Simulation summary

According to DFT-r2SCAN, Y2Fe4SiGe3 (space group Amm2) (remark: doubtful: it relaxed to a cell whose proportions differ from the given one's by over 8%) has a magnetic moment per atom of 1.03 μB per atom. According to optPBE-vdW, HfFeS2 (space group No. 162) (remark: not the ground state) has a magnetic moment per atom of 0.56 μB per atom. At the MS-B86bl level, CsLiMnTe2 (space group No. 119) ((001)-plane biaxial strain: -0.8%) (remark: not the ground state) shows a magnetic moment per atom of 1.00 μB per atom. At the DFT (LDA) level, Ti3Co2Cu (space group No. 123) shows a magnetic moment per atom of 0.00 μB per atom. At the DFT-r2SCAN level, Er2BiN2 (space group No. 139) shows a magnetic moment per atom of 1.23 μB per atom. At the TM level, ScMn2Si2 (space group I4/mmm) shows a magnetic moment per atom of 0.73 μB per atom. According to BLYP, NiPd3Ag (space group No. 15) has a magnetic moment per atom of 0.30 μB per atom. According to MVS, CoCu2In2 (space group P3m1) (remark: doubtful) has a magnetic moment per atom of 0.26 μB per atom. At the DFT-r2SCAN level, Cs2KMoBrF5 (space group No. 107) ((001)-plane biaxial strain: +1.5%) shows a magnetic moment per atom of 0.30 μB per atom. At the DFT-r2SCAN level, Fe3Ge (space group No. 225) shows a magnetic moment per atom of 1.79 μB per atom. When Fe3Ge (Fm-3m) is measured, the saturation moment per atom is 1.323 μB (saturation magnetisation). According to HLE17, Sc2NbVO7 (space group No. 8) has a magnetic moment per atom of 0.18 μB per atom. At the DFT (LDA) level, CdCoS2 (space group P-4m2) (remark: not the ground state) shows a magnetic moment per atom of 0.75 μB per atom. According to AM05, Mo2Co3Cu (space group No. 187) has a magnetic moment per atom of 0.31 μB per atom. At the DFT-HSE06 level, TiWS2Te2 (space group P-6m2) shows a magnetic moment per atom of 0.01 μB per atom. At the DFT-PBEsol level, Ba2Er2O5 (space group No. 12) shows a magnetic moment per atom of 0.67 μB per atom. According to rVV10, CoNi2Ga (space group No. 123) (under uniaxial strain of -3% in the [001] direction, other dimensions fixed) has a magnetic moment per atom of 0.48 μB per atom.